According to PBEsol, WC-type NbN in P-6m2 (at 4.5 GPa) (remark: doubtful) has a Drude plasma energy ħω_p along the c axis of 1.454 eV. When NbN (Fm-3m) is measured, the plasma energy is 10.6 eV (film, ellipsometry).